Calculated properties

MoCrSe<sub>6</sub> (molybdenum chromium selenide) (Pm, monoclinic); rVV10; lattice constant a: 6.009 Å; lattice constant b: 7.176 Å; lattice constant c: 6.179 Å; density: 4.433 g/cm³; mean distance to the nearest neighbour: 2.248 Å; β of the conventional cell: 119.1 °
ordered Cd<sub>0.5</sub>Zn<sub>0.5</sub>Te (P3m1, trigonal); DFT (PBE); lattice constant a: 4.496 Å; lattice constant c: 7.435 Å; density: 5.524 g/cm³; mean distance to the nearest neighbour: 2.722 Å; shortest distance from Cd to its first shell of neighbours: 2.814 Å; longest distance from Cd to its first shell of neighbours: 2.845 Å
Bi2Te2S (R-3m); PBE+D3(BJ); lattice constant a: 4.242 Å; lattice constant c: 29.32 Å; density: 7.689 g/cm³; mean distance to the nearest neighbour: 3.007 Å; shortest distance from Bi to its first shell of neighbours: 2.989 Å; longest distance from Bi to its first shell of neighbours: 3.035 Å [lab value: a = 4.238, c = 29.589 Å (tetradymite), density = 7.3 g/cm³ (tetradymite, natural mineral)]
ordered Sc<sub>0.25</sub>Ga<sub>0.25</sub>Al<sub>0.5</sub>N (Cm, monoclinic), uniaxial [010] strain of -3%; DFT (PBEsol); lattice constant a: 11.83 Å; lattice constant b: 3.124 Å; lattice constant c: 5.630 Å; density: 4.077 g/cm³; mean distance to the nearest neighbour: 1.915 Å; shortest distance from Sc to its first shell of neighbours: 2.006 Å
Na<sub>6</sub>SiWO<sub>8</sub> (P2, monoclinic), ε<sub>biax</sub> = -1% in the (100) plane; DFT (PBEsol); lattice constant a: 5.294 Å; lattice constant b: 6.561 Å; lattice constant c: 5.563 Å; density: 4.295 g/cm³; mean distance to the nearest neighbour: 1.947 Å; shortest distance from W to its first shell of neighbours: 1.849 Å
ordered PbZr<sub>0.5</sub>Ti<sub>0.5</sub>O<sub>3</sub> (Fm-3m, cubic); r2SCAN meta-GGA; lattice constant a: 8.086 Å; density: 8.159 g/cm³; mean distance to the nearest neighbour: 2.152 Å
HfTaC<sub>2</sub> (hafnium tantalum carbide) (P2/m, monoclinic); DFT (PBE); lattice constant a: 5.588 Å; lattice constant b: 3.225 Å; lattice constant c: 7.890 Å; density: 13.44 g/cm³; mean distance to the nearest neighbour: 2.262 Å; β of the conventional cell: 90.16 ° [lab value: Ta0.5Hf0.5C (alloy, rock salt, Fm-3m): density = 13.6 g/cm³ (X-ray diffraction)]
CuGeAl<sub>2</sub>Te<sub>5</sub> (P3m1, trigonal); rev-vdW-DF2; lattice constant a: 4.011 Å; lattice constant c: 16.42 Å; density: 6.011 g/cm³; mean distance to the nearest neighbour: 2.781 Å
SnZnSSe, 2D slab, uniaxially strained in-plane by -1%, normal to a shortest lattice vector; DFT (PBEsol); lattice constant a: 3.935 Å; lattice constant b: 4.546 Å; mean distance to the nearest neighbour: 2.403 Å; height between the outermost atoms: 2.620 Å; shortest distance from S to its first shell of neighbours: 2.280 Å; longest distance from S to its first shell of neighbours: 2.280 Å
ordered Sn<sub>0.25</sub>Ge<sub>0.25</sub>Si<sub>0.5</sub>O<sub>2</sub> (Imm2, orthorhombic), ε<sub>biax</sub> = -1.2% in the (100) plane; DFT (PBEsol); lattice constant a: 6.210 Å; lattice constant b: 6.245 Å; lattice constant c: 5.692 Å; density: 5.650 g/cm³; mean distance to the nearest neighbour: 1.800 Å; shortest distance from Ge to its first shell of neighbours: 1.877 Å
GaVCGe (P3m1, trigonal), under 4.5 GPa pressure; DFT (PBEsol) (remark: doubtful); lattice constant a: 3.070 Å; lattice constant c: 14.19 Å; longest distance from C to its first shell of neighbours: 2.000 Å; change in volume: -6.770 %
Mo-Ag-Cu compound Mo<sub>2</sub>Ag<sub>2</sub>Cu (I4mm, tetragonal); DFT (PBE); lattice constant a: 2.696 Å; lattice constant c: 21.46 Å; density: 10.03 g/cm³; mean distance to the nearest neighbour: 2.694 Å
3R-CaSi2 (R-3m); DFT (PBEsol); lattice constant a: 3.811 Å; lattice constant c: 15.68 Å; density: 2.430 g/cm³; mean distance to the nearest neighbour: 2.624 Å [lab value: a = 3.825, c = 15.882 Å (3-layer polytype, powder X-ray diffraction); CaSi2 (C12, R-3m): density = 2.5 g/cm³]
W<sub>3</sub>GeSi<sub>5</sub> (Cm, monoclinic), uniaxial [010] strain of +3%; r2SCAN meta-GGA; lattice constant a: 12.02 Å; lattice constant b: 4.708 Å; lattice constant c: 4.529 Å; density: 10.07 g/cm³; mean distance to the nearest neighbour: 2.579 Å; shortest distance from W to its first shell of neighbours: 2.585 Å
ordered In<sub>0.25</sub>Ga<sub>0.75</sub>Te<sub>0.25</sub>Se<sub>0.75</sub> (P3m1, trigonal); PBE+D3(BJ); lattice constant a: 3.906 Å; lattice constant c: 16.31 Å; density: 5.304 g/cm³; mean distance to the nearest neighbour: 2.547 Å; shortest distance from Se to its first shell of neighbours: 2.518 Å; longest distance from Se to its first shell of neighbours: 2.522 Å
BaCa<sub>2</sub>Ti<sub>3</sub>O<sub>9</sub> (barium calcium titanium oxide) (Cmmm, orthorhombic), ε<sub>biax</sub> = +1.5% in the (100) plane; DFT (PBEsol); lattice constant a: 5.465 Å; lattice constant b: 16.73 Å; lattice constant c: 3.951 Å; density: 4.643 g/cm³; mean distance to the nearest neighbour: 2.096 Å; shortest distance from Ti to its first shell of neighbours: 1.930 Å
PtNiGe (platinum nickel germanide) (Pm, monoclinic), uniaxial [001] strain of +2%; DFT (PBEsol); lattice constant a: 6.308 Å; lattice constant b: 3.411 Å; lattice constant c: 6.509 Å; density: 13.28 g/cm³; mean distance to the nearest neighbour: 2.386 Å; shortest distance from Pt to its first shell of neighbours: 2.422 Å
GeSi<sub>2</sub>C<sub>3</sub> (P6<sub>3</sub>mc, hexagonal), ε<sub>biax</sub> = -0.8% in the (11-20) plane; DFT (PBE); lattice constant a: 3.131 Å; lattice constant c: 15.33 Å; density: 4.184 g/cm³; mean distance to the nearest neighbour: 1.895 Å; shortest distance from Si to its first shell of neighbours: 1.872 Å; longest distance from Si to its first shell of neighbours: 1.915 Å
ordered Ga<sub>0.75</sub>Al<sub>0.25</sub>P (Cm, monoclinic); r2SCAN meta-GGA; lattice constant a: 12.80 Å; lattice constant b: 3.859 Å; lattice constant c: 6.683 Å; density: 3.679 g/cm³; mean distance to the nearest neighbour: 2.362 Å; β of the conventional cell: 100.0 °
CsTiBr<sub>3</sub> (cesium titanium bromide) (P6<sub>3</sub>/mmc, hexagonal), uniaxial [1-100] strain of +2%; DFT (PBE); lattice constant a: 8.088 Å; lattice constant c: 6.002 Å; density: 4.160 g/cm³; mean distance to the nearest neighbour: 2.914 Å; shortest distance from Cs to its first shell of neighbours: 3.838 Å; longest distance from Cs to its first shell of neighbours: 4.058 Å [lab value: unstrained CsTiBr3 (P63/mmc): a = 7.656, c = 6.357 Å (diffraction)]
Fe-Co-Pd-Ni compound Fe<sub>2</sub>CoPdNi<sub>4</sub> (C2/m, monoclinic), uniaxial [010] strain of -0.75%; DFT (PBE); lattice constant a: 7.169 Å; lattice constant b: 7.139 Å; lattice constant c: 5.124 Å; density: 9.054 g/cm³; mean distance to the nearest neighbour: 2.529 Å; shortest distance from Pd to its first shell of neighbours: 2.529 Å
AlZrGeN (P-6m2, hexagonal), under 1.5 GPa pressure; rev-vdW-DF2; lattice constant a: 3.319 Å; lattice constant c: 15.48 Å; density: 4.607 g/cm³; mean distance to the nearest neighbour: 2.435 Å; mean distance from the Zr site to its 3 nearest neighbours: 2.053 Å
In<sub>2</sub>GaAsSb<sub>2</sub> (Pmn2<sub>1</sub>, orthorhombic), uniaxial [100] strain of +1.2%; DFT (PBEsol); lattice constant a: 4.469 Å; lattice constant b: 13.26 Å; lattice constant c: 6.184 Å; density: 5.599 g/cm³; mean distance to the nearest neighbour: 2.616 Å; shortest distance from As to its first shell of neighbours: 2.459 Å
NiZn<sub>3</sub>Fe<sub>8</sub>O<sub>16</sub> (nickel zinc iron oxide) (Pmm2, orthorhombic); PBE+U; lattice constant a: 6.021 Å; lattice constant b: 6.049 Å; lattice constant c: 8.536 Å
Mg2CdCaSe4 (Cm), +1% biaxial strain in the (001) plane; r2SCAN meta-GGA; lattice constant a: 16.18 Å; lattice constant b: 4.397 Å; lattice constant c: 7.460 Å; density: 3.669 g/cm³; mean distance to the nearest neighbour: 2.618 Å; shortest distance from Mg to its first shell of neighbours: 2.560 Å
Y-Cr-Ni compound Y<sub>2</sub>CrNi<sub>5</sub> (R3m, rhombohedral); DFT (PBE); lattice constant a: 5.047 Å; lattice constant c: 48.62 Å
Lu<sub>3</sub>ZrS<sub>4</sub> (lutetium zirconium sulfide) (Pm-3m, cubic); r2SCAN meta-GGA; lattice constant a: 5.330 Å; density: 8.161 g/cm³; mean distance to the nearest neighbour: 2.665 Å
zinc-blende gallium nitride, uniaxial [111] strain of +2.25%; DFT (PBE); lattice constant a: 4.573 Å; density: 5.817 g/cm³; mean distance to the nearest neighbour: 1.974 Å; shortest distance from Ga to its first shell of neighbours: 1.974 Å; longest distance from Ga to its first shell of neighbours: 1.998 Å; mean transverse strain: -0.347 % [lab value: unstrained GaN (3C, F-43m): a = 4.52 Å (298 K); unstrained GaN (zinc blende, F-43m): density = 6.02 g/cm³ (300 K, X-ray density)]
ordered Ta<sub>0.375</sub>Nb<sub>0.625</sub>N (P3m1, trigonal), ε<sub>biax</sub> = +1.5% in the (0001) plane; r2SCAN meta-GGA; lattice constant a: 2.992 Å; lattice constant c: 22.94 Å; density: 10.45 g/cm³; mean distance to the nearest neighbour: 2.241 Å; shortest distance from Nb to its first shell of neighbours: 2.242 Å; longest distance from Nb to its first shell of neighbours: 2.254 Å
HfNb<sub>2</sub>CN<sub>2</sub> (Imm2, orthorhombic), uniaxial [010] strain of +1.2%; DFT (PBEsol); lattice constant a: 3.132 Å; lattice constant b: 4.455 Å; lattice constant c: 9.535 Å; density: 10.09 g/cm³; mean distance to the nearest neighbour: 2.202 Å; shortest distance from C to its first shell of neighbours: 2.174 Å
W-Ni compound W<sub>5</sub>Ni (Cmmm, orthorhombic), under 7.5 GPa pressure; DFT (PBEsol); lattice constant a: 3.199 Å; lattice constant b: 12.77 Å; lattice constant c: 4.293 Å; density: 18.52 g/cm³; mean distance to the nearest neighbour: 2.622 Å; mean distance from the Ni site to its 14 nearest neighbours: 2.825 Å
pyrite-type iridium ditelluride, uniaxial [111] strain of +3%; DFT (PBE); lattice constant a: 6.568 Å; density: 10.50 g/cm³; mean distance to the nearest neighbour: 2.692 Å; shortest distance from Ir to its first shell of neighbours: 2.679 Å; longest distance from Ir to its first shell of neighbours: 2.744 Å; mean transverse strain: -0.890 % [lab value: unstrained IrTe2 (P-3m1): density = 10.3 g/cm³ (X-ray density); unstrained IrTe2 (Pa-3): a = 6.432 Å (powder)]